{"formula": "HfSeTe", "case": "sheet, biaxial strain ε∥ = +2.4%", "xc": "PET-OMat-S (machine-learned potential)", "remark": "without LO-TO splitting", "highest Γ-point phonon frequency [cm⁻¹]": 190}
{"formula": "rhombohedral Al4C3", "case": "(0001)-plane biaxial strain: +3%", "xc": "HSE06", "calculated band gap [eV]": 2.09, "experiment": "unstrained Al4C3 (R-3m): band gap = 2.3 eV (single crystal, optical absorption)"}
{"formula": "trigonal Te", "sg": "P3121", "xc": "LDA", "cell volume per atom [Å³/atom]": 31.3, "experiment": "volume = 33.99 Å³/atom (diffraction)"}
{"formula": "KNO2", "sg": "Cm, monoclinic", "xc": "MACE-MPA-0+D3(BJ) (machine-learned potential)", "cell volume per atom [Å³/atom]": 18.6, "experiment": "volume = 18.41 Å³/atom (diffraction)"}
{"formula": "VSe2", "sg": "Pa-3, cubic", "case": "3 GPa", "xc": "PBEsol", "remark": "doubtful", "DOS within ~0.4 eV of EF [states/eV per atom]": 0.797, "spin polarization near the Fermi level [%]": 19.00}
{"formula": "In3AlAs4", "sg": "P1", "case": "Cm order with 42% unlike pairs", "xc": "r2SCAN", "cell volume per atom [Å³/atom]": 26.9}
{"formula": "ZnAu2PbSn2", "sg": "R3m, rhombohedral", "xc": "LDA", "cell volume per atom [Å³/atom]": 23.2}
{"formula": "LiVF4", "sg": "I4_1/a, tetragonal", "case": "AFM stacking of FM (001) layers", "xc": "PBEsol", "cell volume per atom [Å³/atom]": 9.5}
{"formula": "HfPtSe4", "sg": "P2/m", "xc": "PBE+D3(BJ)", "B0 [GPa]": 39}
{"formula": "LiNbO3-type ZnSnO3", "sg": "R3c", "xc": "PBEsol", "reciprocal of the direction-averaged inverse hole effective mass [m_0]": 2.201}
{"formula": "RuW2NbO8", "sg": "Cmmm, orthorhombic", "case": "+1.5% [001] uniaxial strain", "xc": "LAK", "remark": "doubtful", "DOS within ~0.4 eV of EF [states/eV per atom]": 0.322}
{"formula": "CuPt-ordered Ga0.5Al0.5As", "case": "(0001)-plane biaxial strain: +3.6%", "xc": "SCAN", "calculated band gap [eV]": 0.44}
{"formula": "hexagonal close-packed Al", "case": "[1-100]–[11-20] shear strain: +1.5%", "xc": "EAM (force field)", "strain energy [meV atom⁻¹]": 0.362, "shearing stress (τ) [GPa]": 0.455}
{"formula": "PbVCSn", "sg": "P3m1, trigonal", "case": "in the unit cell of PbSiCSn", "xc": "PW91", "DOS within ~0.2 eV of EF [states/eV per atom]": 0.775, "average electron speed at the Fermi level [10⁵ m/s]": 2.729}
{"formula": "Ga3As2Sb", "sg": "Imm2", "case": "-3% biaxial strain in the (100) plane", "xc": "PBEsol", "maximum first-shell bond length around antimony [Å]": 2.588, "lattice strain perpendicular to the (100) planes [%]": 2.066}
{"formula": "Hg", "sg": "P6/mmm, hexagonal", "xc": "PBEsol", "unit cell dimension a [Å]": 5.262, "ρ [g cm⁻³]": 13.60, "experiment": "Hg (rhombohedral, R-3m): density = 14.26 g/cm³"}